In the lab, Li8SnO6 (R-3) shows a = 5.464, c = 15.267 Å (diffraction). According to GGA-PBEsol, Li<sub>8</sub>SnO<sub>6</sub> (octalithium stannate) (R-3) has a lattice constant a of 5.450 Å and a lattice constant c of 15.27 Å. In the lab, Sn4Pd (Ccce) shows a formation enthalpy of -135 kJ/mol. At the GGA-PBEsol level, Sn<sub>4</sub>Pd (Ccce) shows an energy of formation of -0.31 eV per atom. In experiments on La2Sb (I4/mmm), the volume is 32.32 Å³/atom (diffraction). At the PET-OMat-S (machine-learned potential) level, La<sub>2</sub>Sb (I4/mmm) shows a volume of 32.9 Å³ per atom. According to GGA-PBE, H<sub>O</sub> in BiTaK<sub>2</sub>O<sub>6</sub> (Fm-3m) (1 out of 18) has a lattice constant a of 8.315 Å, a mean distance from the doped site to its 2 nearest neighbours of 2.124 Å and a change in volume per atom of 2.373 %. At the GGA-PBEsol level, a (110) film of InZrCN (about 9 Å thick (on the ordered crystal's own axes), with Ga for the outermost In) shows a work function of 3.99 eV. At the GGA-PBEsol level, GeSi<sub>2</sub>N<sub>4</sub>(010) surface (P2<sub>1</sub>/m) (5.9 Å slab) shows an electron affinity of 4.55 eV. According to r²SCAN, NbTiZrN<sub>3</sub>(010) surface (Imm2) (4.4 Å slab) has a mean distance to the nearest neighbour of 2.152 Å, a distance between the film's outermost nuclei of 2.607 Å and a shortest distance between two atoms of 2.137 Å. At the DFT-LDA level, V<sub>C</sub><sup>0</sup> (site 2 of 3) in W<sub>3</sub>Ti<sub>3</sub>C<sub>5</sub> (Cm) (vs. pure elements, 33 atoms/cell) (remark: doubtful: it includes the strain energy of another functional's geometry) shows a defect formation energy of 1.27 eV.